Simulation summary

compound  space group  case  functional  result  measured
Dy2Rh3Si5  C2/c, No. 15  -  r2SCAN  avg. Bader vol. (Dy) 15.6 Å^3; avg. Bader vol. (Rh) 19.6 Å^3; avg. Bader vol. (Si) 14.4 Å^3  -
CrNiAs  P-62m, No. 189  -  r2SCAN  Cr local moment 3.19 μB; Ni local moment -0.18 μB  ordered moment = 1.25 μB (powder, for Cr, neutron diffraction), ordered moment = 0.15 μB (powder, for Ni, neutron diffraction)
La3Al2  Immm, No. 71  -  r2SCAN  second-order elastic constant C44 19.2 GPa; second-order elastic constant C55 33.6 GPa; second-order elastic constant C66 32.7 GPa  -
LaRh2Sb2  P4/nmm  121Sb Mössbauer spectrum  r2SCAN  mean IS (vs. InSb) 1.76 mm/s  -